## tetragonal Rb4Li4TeSe3 (space group I4mm)
PET-OMat-S (machine-learned potential) results
shear modulus (VRH average): 12.34 GPa
Hill Young's modulus E_H: 30.54 GPa
highest phonon frequency at q = 0 for the cell used in the calculation: 341.9 cm^-1
mixing enthalpy with respect to P4/nmm RbLiTe and P4/nmm RbLiSe: 8.778 meV per atom
Poisson's ratio (Voigt–Reuss–Hill average): 0.238
isotropic aggregate V_P: 3.186 km s⁻¹

## monoclinic SrGe2Br6 (space group C2/m)
optB88-vdW results
calculated band gap: 2.53 eV

## tetragonal IrRhPt4Al6 (space group I4/mmm)
revTPSS results
DOS near E_F (about ±0.4 eV): 0.305 states/eV per atom

## orthorhombic Be2Cd3Se2Te3 (space group Imm2), under an applied pressure of 2 GPa
PBEsol results
remark: doubtful
ε_∞ (isotropic average): 8.079
polarization-averaged long-wavelength refractive index: 2.842

## HgCd3S2Se2 (space group R3m)
PBEsol results
bulk modulus: 56 GPa

## monoclinic MgV2O6 (magnesium metavanadate) (space group C2/m)
r2SCANh results
volume per atom: 12.8 Å³/atom
measured: volume = 11.28 Å³/atom (diffraction)

## orthorhombic InAsO4 (indium arsenate) (space group Cmcm)
PET-OMat-S+D3(BJ) (machine-learned potential) results
bulk modulus: 82 GPa

## monoclinic Zn5S4Se (space group Cm)
WC results
electron effective mass m*: 0.15 m_0

## orthorhombic PtNiCuAl3 (space group Amm2)
PBEsol results
volume per atom: 13.3 Å³/atom

## orthorhombic InGa3Sb3As (space group Pmm2)
HSE06 results
E_f: -0.26 eV/atom

## Sn3TeS2Se3 (space group P3m1), on the lattice of Pt3TeS2Se3
LDA results
DOS near E_F (about ±0.2 eV): 0.221 states/eV per atom

## tetragonal Li2InGaSe4 (space group I-4)
TASK results
harmonic average of the effective mass of holes over crystal directions: 0.648 m_0

## trigonal MgCa2F6 (space group P-31m)
PET-MAD-S 1.6+D3(BJ) (machine-learned potential) results
shear modulus (VRH average): 36.27 GPa
Hill Young's modulus E_H: 94.77 GPa
single-crystal elastic constant C11: 144.6 GPa
single-crystal elastic constant C12: 67.96 GPa
single-crystal elastic constant C13: 63.64 GPa
single-crystal elastic constant C33: 85.81 GPa

## tetragonal ZrRh2Cu (space group P4/mmm)
HSE12s results
calculated band gap: 0.00 eV

## hexagonal tricobalt nitride, -2.25% isotropic strain within the (11-20) plane
HISS results
remark: doubtful: the cell isn't fully relaxed
magnetic moment: 1.50 μ_B/atom

## orthorhombic BaSr3SSe3 (space group Pmmm)
HSE06 results
calculated band gap: 3.02 eV

## rhombohedral BaMgAu2 (space group R-3m)
HSE12s results
volume per atom: 27.5 Å³/atom

## orthorhombic VMo2TaS8 (space group Pmm2), +4.5% shear, axes [010] and [100]
PBEsol+DMFT results
maximum long-time d-shell magnetic moment in the paramagnetic phase: 0.292 Bohr magnetons
largest instantaneous d-shell magnetic moment: 1.798 Bohr magnetons
ratio of the quasiparticle effective mass to the band mass: 1.156

## trigonal AlBN2 (space group P3m1), +1% isotropic strain within the (0001) plane
HSE06+BSE results
n at 589 nm including e–h interaction: 2.275

## monoclinic P2Te5 (space group C2/m)
HSE06+D3(BJ) results
volume per atom: 26.5 Å³/atom

## rhombohedral Ba2SrRuO6 (space group R-3)
HSE06 results
remark: not the ground state
volume per atom: 15.5 Å³/atom

## ilmenite NiTiO3 (space group R-3), -1% uniaxial strain along [0001]
r2SCAN results
remark: not the ground state; without LO-TO splitting
highest Γ-point phonon frequency: 697 cm^-1
measured: unstrained NiTiO3 (R-3): highest zone-centre phonon = 705 cm⁻¹ (powder, Raman spectroscopy)

## monoclinic Y5Si2O12 (space group C2/m)
MACE-MPA-0 (machine-learned potential) results
volume per atom: 12.7 Å³/atom

## monoclinic CaGe3S4 (space group Pm), +2.4% isotropic strain within the (010) plane
r2SCAN+rVV10 results
remark: doubtful: this method may have relaxed the cell to another structure than the given one; without LO-TO splitting
highest Γ-point phonon frequency: 335 cm^-1

## tetradymite-type Hf2PTe2 (space group R-3m)
r2SCAN+D3(BJ) results
volume per atom: 24.6 Å³/atom

## LaPtSbO6 (space group P312)
HSE06 results
calculated band gap: 4.21 eV

## tetragonal Al2S2Se (space group I41md)
PBEsol results
bulk modulus: 29 GPa

## BaCaZn2Ge2 (space group P-3m1)
HSE06 results
E_f: -0.56 eV/atom

## hexagonal LaCuAs (space group P63/mmc)
PBEsol results
remark: without LO-TO splitting
highest Γ-point phonon frequency: 244 cm^-1

## tetragonal AuIn2 (space group P4/nmm)
r2SCAN+SOC results
calculated band gap: 0.00 eV
measured: AuIn2 (Fm-3m): band gap = 0 eV (a metal, no gap)

## rhombohedral AlIn3O6 (space group R3)
PBEsol results
single-crystal elastic constant C33: 240.2 GPa
single-crystal elastic constant C44: 71.46 GPa
Poisson's ratio (Voigt–Reuss–Hill average): 0.311
isotropic aggregate V_P: 6.457 km s⁻¹
speed of sound (shear waves, polycrystal): 3.380 km s⁻¹
θ_D from elastic constants: 498.0 K

## rhombohedral MgCd3S2Se2 (space group R3m), under an applied pressure of 1.5 GPa
vdW-DF3-opt1 results
volume per atom: 25.5 Å³/atom